Calculations on In2Si2O7 in C2/m (at 3 GPa) with DFT (PBEsol) yield a calculated band gap of 3.01 eV. Calculations on Ge5Si7C4 in Pm with DFT-LDA yield a calculated band gap of 0.00 eV. With MN12-SX, we obtain for SO3 in Ama2 a calculated band gap of 7.51 eV. Calculations on MgMnIr2 in R-3m with HSE12s yield a calculated band gap of 0.00 eV. With r2SCAN meta-GGA, we obtain for NiAuSn4 in P4/mmm a calculated band gap of 0.00 eV. Calculations on Pt2CuZn in I4/mmm with WC yield a calculated band gap of 0.00 eV. Calculations on GaAl2P3 in Cc (-2% uniaxial strain along [100]) with DD-PBE0 yield a calculated band gap of 1.99 eV. Calculations on TlGaSeTe in P-6m2 with B3LYP yield a calculated band gap of 0.37 eV. Calculations on Fe6CdSi in R-3m (no spin) with DFT (PBEsol) yield a calculated band gap of 0.00 eV. Calculations on WMo2Te6 in C2/m with HSE06 hybrid DFT yield a calculated band gap of 0.00 eV. With DFT (PBEsol), we obtain for Lu2AsBi in P4/nmm a calculated band gap of 0.00 eV. With DFT-LDA, we obtain for MnFePb2 in P4/mmm a calculated band gap of 0.00 eV. Calculations on B20 MnSi in P213 (+1% biaxial strain in the (110) plane, other dimensions held) with DFT (PBEsol) yield a calculated band gap of 0.00 eV. In the lab, unstrained MnSi (P213) shows a band gap of 0 eV (a metal, no gap). Calculations on Ti2WMoS8 in Pmm2 with rev-vdW-DF2 yield a calculated band gap of 0.00 eV. With r2SCAN-L, we obtain for Zn2In2S5 in R3m (-2.25% biaxial strain in the (11-20) plane) a calculated band gap of 0.42 eV. In experiments on unstrained Zn2In2S5 (IIIa, R3m), the band gap is 2.62 eV (300 K, direct, E perpendicular to c, reflection). Calculations on Al7P2AsSb4 in R3m with GW (G0W0 from HSE06) yield a calculated band gap of 1.39 eV. With M08-HX, we obtain for BiS2 in C2/m a calculated band gap of 3.85 eV. As measured, BiS2 (monoclinic high-pressure phase, C2/m) has a band gap of 1.1 eV (powder, UV-Vis-NIR spectroscopy). With mBEEF, we obtain for SrPd2AsP3 in Imm2 a calculated band gap of 0.00 eV. With evGW@r2SCAN, we obtain for NaCl3 in R-3m a calculated band gap of 6.33 eV. With AM05, we obtain for ZnAg in Fd-3m a calculated band gap of 0.00 eV. In experiments on ZnAg (phase not stated), the band gap is 0 eV (metallic, no gap). Calculations on TiCl2 in Fmm2 (+1% biaxial strain in the (010) plane) with DD-RSH-CAM yield a calculated band gap of 1.28 eV. With HSE06 hybrid DFT, we obtain for SiAs in Pnnm (at 8 GPa) a calculated band gap of 0.00 eV. As measured, SiAs (C2/m) at ambient pressure has a band gap of 1.45 eV (powder, diffuse reflectance). Calculations on Al4B3Sb7 in Imm2 with HSE06 hybrid DFT yield a calculated band gap of 0.85 eV. Calculations on PbHgSSe in R-3m with DFT (PBEsol) yield a calculated band gap of 0.00 eV. With DFT (PBEsol), we obtain for MgAgInSe2S in P1 (P1 order with 50% unlike pairs) a calculated band gap of 0.38 eV. With DD-RSH-CAM, we obtain for C4H7N3S2 in P2_1/c (remark: doubtful: the cells may differ in a second way, such as a distortion that only some of them made, so their differences needn't come from the stated change) a calculated band gap of 4.04 eV. With HSE06 hybrid DFT, we obtain for Si7C in Pm (at 7.5 GPa) a calculated band gap of 0.00 eV. Calculations on Si2CO6 in C2 with HSE06 hybrid DFT yield a calculated band gap of 8.16 eV. Calculations on PdAu4 in Immm with HSE06 hybrid DFT yield a calculated band gap of 0.00 eV. Calculations on Cu2SiSe3 in Cc with HSE06 hybrid DFT yield a calculated band gap of 1.43 eV. With rVV10, we obtain for C6H8FNO2 in P4_1 a calculated band gap of 5.21 eV. With HSEsol, we obtain for ZnTl3AsSe4 in P1 a calculated band gap of 0.67 eV.